Within PET-OMat-S (machine-learned potential), half-Heusler CdLiN is found to have a volume of 13.1 Å³ per atom.
Within optB88-vdW, Ti2ZrC3 in P-3m1 is found to have a theoretical band gap of 0.00 eV.
Zn2CaAs2 in #164 (at p = 4 GPa) was studied in PBE, where its hole mass (harmonic mean over directions) equals 0.156 m_e.
ferroelectric LiNbO3 in R3c was studied in PBEsol (remark: doubtful), where its mean electron mass equals 1.30 electron masses.
Ta2ZrC3 in #139 was studied in PBEsol, where its density of states within about 0.2 eV of the Fermi level equals 0.298 states/eV per atom, its Drude plasma energy (mean over directions) equals 6.682 eV, its Drude plasma energy (in the basal plane) equals 6.595 eV, its Drude plasma energy (along c) equals 6.851 eV, its resistivity times mean free path, ρλ (mean over directions) equals 9.158 10⁻¹⁶ Ω m² and its resistivity times mean free path, ρλ (in the basal plane) equals 9.350 10⁻¹⁶ Ω m².
NaN3 in R-3m (-1.6% biaxial strain in the (0001) plane) was studied in PBEsol, where its energy relative to the unstrained cell equals 1.257 meV/atom and its mean in-plane stress, positive in tension equals -0.646 GPa.
hexagonal La2O2S in P-3m1 (at 8 GPa) was studied in PET-OMat-S+D3(BJ) (machine-learned potential), where its volume equals 18.2 Å³ per atom. Measurements on La2O2S (P-3m1) at ambient pressure find a volume of 19.70 Å³/atom (diffraction).
Mg2SrAs2 in #164 was studied in PBEsol, where its volume equals 24.6 Å³ per atom.
Within PBE, IrRu in #123 is found to have a density of states within about 0.2 eV of the Fermi level of 0.927 states/eV per atom and a mean Fermi velocity of 6.861 10⁵ m/s.
Within BLYP, hcp Y in P63/mmc (at 3 GPa) is found to have a resistivity times mean free path, ρλ (in the basal plane) of 12.42 10⁻¹⁶ Ω m² and a resistivity times mean free path, ρλ (along c) of 5.528 10⁻¹⁶ Ω m².
Within HSE06, NiTiSi in #216 (+2.4% [001] uniaxial strain, lateral dimensions fixed) is found to have a theoretical band gap of 0.99 eV.
Within PBE, hcp zinc (at p = 8 GPa) is found to have a density of states within about 0.2 eV of the Fermi level of 0.194 states/eV per atom.